Simulation summary

With r2SCAN0, we obtain for MgCaTe2 (space group P4/mmm) a calculated smallest direct gap of 2.402 eV.
Calculations on Cr3Si-type PtTi$_{3}$ (at 1.5 GPa) with SevenNet-0 (machine-learned potential) yield a lowest optical phonon at the zone centre (negative if imaginary) of 72.75 cm⁻¹.
Calculations on Sr4IrAu (space group P4/mmm) with LAK yield a density of states within about 0.2 eV of the Fermi level of 0.189 states/eV per atom.
With OFR2, we obtain for GaAlB2P4 (space group Amm2) a hole mass (harmonic mean over directions) of 0.284 m_e.
With PBEsol, we obtain for PbMgCs$_{2}$Se$_{3}$S (space group Cm) (remark: doubtful) a static permittivity of 9.4.
With PBEsol, we obtain for CuPF$_{6}$ (space group Fm$\bar{3}$m) a shear modulus (Hill average) of 4.54 GPa, a Young's modulus (Hill average) of 13.19 GPa, an elastic constant C11 of 52.07 GPa, an elastic constant C12 of 41.87 GPa and an elastic constant C44 of 4.21 GPa.
With r2SCAN, we obtain for delafossite AlAgO$_{2}$ (space group R$\bar{3}$m) (-1.5% uniaxial deformation along [1$\bar{1}$00]) a volume of 10.9 Å³ per atom. Measurements on unstrained AlAgO2 (P63/mmc) find a volume of 11.09 Å³/atom (diffraction).
With MACE-MPA-0 (machine-learned potential), we obtain for MoK$_{2}$OBr$_{5}$ (space group I4mm) (remark: doubtful: it relaxed to a cell whose proportions differ from the given one's by over 8%) a volume of 32.7 Å³ per atom.
With HSE06, we obtain for Mg$_{2}$SnRb$_{2}$Te$_{4}$ (space group C2/m) (remark: doubtful) a mean electron mass of 0.40 electron masses.
Calculations on Pt$_{2}$Nb$_{5}$Ta$_{3}$ (space group Amm2) with BEEF-vdW yield a density of states within about 0.4 eV of the Fermi level of 1.081 states/eV per atom and an energy of mixing from Nb4Pt and Ta4Pt in the Fmmm structure of 2.377 meV/atom.
Calculations on Sn$_{2}$VTiO$_{8}$ (space group Immm) with HSE03 yield a calculated band gap of 2.69 eV.
With r2SCAN+SOC, we obtain for AgPt$_{4}$La (space group P$\bar{6}$m2) an energy of formation of -0.68 eV per atom.
Calculations on In$_{2}$B$_{3}$Sb$_{5}$ (space group R3m) with LDA (remark: doubtful: it includes the strain energy of another functional's geometry) yield an energy of formation of 0.41 eV per atom.
With BEEF-vdW, we obtain for CaCs$_{2}$H$_{2}$F$_{2}$ (space group I4/mmm) (at 4 GPa) a calculated band gap of 3.75 eV.
With r2SCAN+rVV10, we obtain for VZr$_{2}$B$_{4}$ (space group Immm) (+1.2% equibiaxial strain in (001)) a calculated band gap of 0.00 eV.
Calculations on Al$_{2}$CuIr (space group P$\bar{6}$m2) with PBEsol yield a lowest optical phonon at the zone centre (negative if imaginary) of 83.72 cm⁻¹, a resistivity from phonons at 300 K (in the basal plane) of 23.45 μΩ cm, a resistivity from phonons at 300 K (along c) of 11.48 μΩ cm, an electron-phonon coupling constant λ of 0.644 and an electrons' mean free path at 300 K of 5.415 nm.